Calculated properties

As measured, TiO2 (phase not stated) has a formation enthalpy of -939.7 kJ/mol (298.15 K). TiO2 [Cmce] was studied in r²SCAN, where its formation energy equals -3.30 eV per atom. As measured, Ba2In2O5 (Ima2) has an optical gap of 2.94 eV (at an unstated temperature, by diffuse reflectance spectroscopy, on a polycrystal). Within r2SCANh, Ba2In2O5 [Ima2] is found to have a theoretical band gap of 2.13 eV. Within r2SCAN+rVV10, La₃AsTe₃ [R3c] is found to have a shear modulus of 32 GPa and a Young's modulus of 81 GPa. Y2Sn3Te6 [C2/m] was studied in r2SCAN+rVV10, where its density equals 5.82 g/cm³, its energy above competing phases equals 46 meV/atom and its cohesive energy equals 3.97 eV/atom. Within r2SCAN+rVV10, LiBiS₂ [Fd-3m] is found to have a static permittivity that screens a point charge of 87.0. Within r2SCAN+rVV10, a (12-32) slab of BaThO₃ [R3c] is found to have a surface energy of 1.22 J/m². Nb₄WCN₄ [Amm2] was studied in r²SCAN, where its bulk modulus equals 345 GPa. Zn2SnGeN4 [Pmn21] was studied in r²SCAN, where its shear modulus equals 85 GPa and its Young's modulus equals 217 GPa. Within HSE06, In₇Ga₁₆ReN₂₄ [Pm] (remark: the magnetic order is undecided) is found to have a largest atomic moment of 0.12 μB and a magnetisation of 0.00 T. Cd₅Al₄S₁₁ [C2] was studied in r2SCAN+rVV10, where its formation energy equals -1.00 eV per atom. Within DD-r2SCANH, tialite (Al₂TiO₅) is found to have a theoretical band gap of 6.03 eV. A (210) slab of ordered Ti₃Ge₀.₅Si₀.₅ [P-4] was studied in r²SCAN, where its surface energy equals 1.93 J/m².